First-principles data

[rev-vdW-DF2] TaMoSe4 in P-6m2, Bi substituting for Se (next to 3 Mo), 1 in 16 (remark: doubtful): density of states within about 0.4 eV of the Fermi level = 0.525 states/eV per atom
[DFT-PBEsol] ilmenite CdSnO3 in R-3, (0001) surface, 20.0 Å film: calculated band gap = 1.30 eV [expt.: bulk CdSnO3 (ilmenite, R-3): band gap = 3.07 eV]
[DFT-PBEsol] Rh2O3(II)-type indium sesquioxide: volume = 12.3 Å³/atom [expt.: In2O3 (R-3c): volume = 12.61 Å³/atom (diffraction)]
[DFT-PBE] InGaNAs in No. 156: formation energy = -0.07 eV/atom
[SevenNet-0 (machine-learned potential)] WSiC2 in No. 186, Si_i[0] defect, 32-atom cell, from the pure elements: formation energy = 1.65 eV
[DFT-PBEsol] LiGaO2 (lithium gallium oxide) in No. 92: calculated band gap = 3.27 eV [expt.: LiGaO2 (Pna21): band gap = 5.2 eV]
[DFT-PBEsol] ordered Ta0.5Nb0.5C in No. 51, Sn_Nb defect, 1 in 8: lattice constant a = 5.336 Å, lattice constant b = 3.095 Å, lattice constant c = 5.361 Å, mean distance from the doped site to its 6 nearest neighbours = 2.281 Å, change in volume per atom = 1.031 %
[DFT (LDA)] BiSbTe3 in No. 160, 2D sheet, 3 layers (remark: doubtful): ionization potential = 5.10 eV
[DFT-PBEsol] CaMgScGe2 in No. 65: volume = 21.0 Å³/atom
[MACE-MPA-0+D3(BJ) (machine-learned potential)] beta-trisilicon tetranitride in No. 176, C_N defect (site 1 of 2), 1 in 16: substitution energy = 3.07 eV
[DFT (LDA)] MnTe (manganese(II) telluride) in No. 194: density of states within about 0.4 eV of the Fermi level = 1.245 states/eV per atom, spin polarisation near the Fermi level = -20.32 %, largest spin moment on one atom = 1.606 μB [expt.: MnTe (NiAs type, P63/mmc): ordered moment = 5 μB (for Mn)]
[PBE+D3(BJ)] B2S2Te in P-3m1: formation energy = 0.04 eV/atom